DFT results

Ta3NiO8 (Cm) by r2SCAN+rVV10 -> V/N 12.9 Å³ per atom
B2 PtAl by DFT (PBEsol) -> V/N 14.3 Å³ per atom
Co-Ru-Au compound CoRu2Au (P4/mmm) by r2SCAN-L (remark: doubtful) -> V/N 14.1 Å³ per atom
Ti-Nb-Ga compound TiNb3Ga4 (Pmm2) by DFT (PBEsol) -> V/N 16.1 Å³ per atom
Ti-Ta compound TiTa7 (P4/mmm), uniaxially strained by +1% along [001] by r2SCAN meta-GGA -> V/N 18.0 Å³ per atom
iridium aluminum germanide Ir4Al5Ge (Cmmm) by r2SCAN meta-GGA -> V/N 14.1 Å³ per atom
Co-Cu-In compound CoCu4In3 (P3m1) by DFT (PBEsol) -> V/N 16.0 Å³ per atom
Sc4SeS2 (R-3m) by r2SCAN+rVV10 -> V/N 19.6 Å³ per atom
Au5InF8 (C2/m) by r2SCAN meta-GGA -> V/N 18.3 Å³ per atom
Sr2GaSiAs (P21/m) by PET-OMat-S (machine-learned potential) -> V/N 29.6 Å³ per atom
lead hafnium sulfide PbHfS3 (R-3) by HSE06 hybrid DFT -> V/N 25.1 Å³ per atom; vs experiment: PbHfS3 (Pnma): volume 23.40 Å³/atom (diffraction)
ZrCo2Ga Heusler alloy by OFR2 -> V/N 13.4 Å³ per atom